Crystal & Symmetry & System & Functional & Remark & Result & expt. \\
\hline
AlB2-type HoB2 & - & under biaxial strain of +1% in the (0001) plane & r²SCAN & doubtful & DOS within ~0.2 eV of E_F 0.305 states/eV per atom; DOS spin polarization near E_F -6.93 % & - \\
ZnTe (zinc telluride) & P6222 & - & GGA-PBEsol & - & B_0 55 GPa & ZnTe (F-43m): bulk modulus 52 GPa \\
rhombohedral WS2 & - & under biaxial strain of -1.5% in the (0001) plane & PBEsol+D3(BJ) & - & electron effective mass 0.43 m₀ & - \\
Bi2S2ICl & Pmn21 & - & PBE+D3(BJ) & - & cell volume per atom 27.5 Å³/atom & - \\
Ti3InN4 (titanium indium nitride) & Pm-3m & - & MACE-MPA-0 (machine-learned potential) & - & longitudinal sound velocity v_l (polycrystalline) 8.221 km/s; polycrystalline transverse sound velocity 4.510 km/s; Debye characteristic temperature from elastic data 682.7 K & - \\
antiperovskite Mn3ZnC & Pm-3m & - & GGA-PBE & doubtful & DOS within ~0.2 eV of E_F 0.589 states/eV per atom; DOS spin polarization near E_F -45.24 % & - \\
NbTi3O8 (niobium titanium oxide) & Cmmm & - & GGA-PBEsol & - & crystal density 4.710 g/cm3; mean distance to the closest neighbouring atom 1.964 Å; cell parameter a 6.557 Å; length of lattice vector b 6.609 Å; unit-cell parameter c 5.930 Å; average nearest-neighbor distance at the 6-coordinate Ti site 1.974 Å & - \\
Sc2GaAlN4 (scandium gallium aluminum nitride) & Imm2 & - & PET-OMat-S (machine-learned potential) & - & E_form -1.21 eV per atom & - \\
Sr2HfZrO6 (strontium hafnium zirconium oxide) & I4/m & - & MACE-MPA-0+D3(BJ) (machine-learned potential) & without LO-TO splitting & ω_max(Γ) 793 cm^-1 & - \\
CuTaS3 (copper tantalum sulfide) & Pnma & under uniaxial strain of -1.5% in the [001] direction & GGA-PBEsol & - & electron effective mass 0.81 m₀ & - \\
CdCl2 (cadmium chloride) & R-3m & under uniaxial strain of +1% in the [11-20] direction & HSE06@PBE & - & theoretical direct band gap 4.873 eV & unstrained CdCl2 (R-3m): band gap 6.4 eV (single crystal, near-normal-incidence reflectance) \\
Sn2SiGeS4Se4 & C2 & - & SCAN & - & cell volume per atom 27.7 Å³/atom & - \\
Au2BrF & I41md & - & PBE+D3(BJ) & - & crystal density 9.233 g/cm3; mean distance to the closest neighbouring atom 2.191 Å; cell parameter a 6.678 Å; unit-cell parameter c 7.950 Å; average nearest-neighbor distance at the 2-coordinate F site 2.115 Å & - \\
Hf2AlC MAX phase & - & - & r²SCAN & - & crystal density 9.970 g/cm3; mean distance to the closest neighbouring atom 2.443 Å; cell parameter a 3.259 Å; unit-cell parameter c 14.34 Å; average nearest-neighbor distance at the 3-coordinate Hf site 2.256 Å & density 9.94 g/cm³ (theoretical density from lattice parameters), a = 3.276, c = 14.363 Å \\
GeSi2 & P-3m1 & -1.2% uniaxial strain along [1-100] & GGA-PBEsol & - & hole eff. mass (directional harmonic avg.) 0.172 m₀; strain energy per atom 1.461 meV atom⁻¹; uniaxial stress (+ tensile, − compressive) -1.821 GPa & - \\
Cd6SSe5 & P3m1 & - & PET-MAD-S 1.6 (machine-learned potential) & - & B_0 50 GPa & - \\
Mg5CdO6 (magnesium cadmium oxide) & Cm & at the lattice parameters of Mg5ZnO6 & LDA & - & hole eff. mass (directional harmonic avg.) 2.829 m₀ & - \\
ordered In0.5Ga0.5P & P3m1 & - & PET-OMat-S (machine-learned potential) & without LO-TO splitting & ω_max(Γ) 341 cm^-1 & In0.5Ga0.5P (alloy, F-43m): highest zone-centre phonon 372 cm⁻¹ (infrared transmission) \\
InGaAlN3 (indium gallium aluminum nitride) & Cm & under biaxial strain of +1.5% in the (001) plane & PET-OMat-S+D3(BJ) (machine-learned potential) & - & strain energy per atom 4.872 meV atom⁻¹; average of the two in-plane principal stresses (tension taken as positive) 4.111 GPa & - \\
ordered Ge0.5Si0.5O2 & P21/c & - & GGA-PBE & - & hole eff. mass (directional harmonic avg.) 1.341 m₀ & - \\
Cu4GaVO8 & I-4m2 & - & LDA & - & DOS within ~0.4 eV of E_F 0.504 states/eV per atom; DOS spin polarization near E_F -11.41 %; largest on-site spin moment 0.270 μB & - \\
GeSe2 & - & 2D form & GGA-PBEsol & without LO-TO splitting & ω_max(Γ) 285 cm^-1 & - \\
Sr2CuO3 & Immm & -1.6% biaxial strain in the (001) plane & GGA-PBE & - & maximum first-shell bond length around copper 1.985 Å; perpendicular strain ε_⊥ along the (001) normal 1.083 % & - \\
HfZrC2 & P4/mmm & - & LDA & without LO-TO splitting & ω_max(Γ) 572 cm^-1 & - \\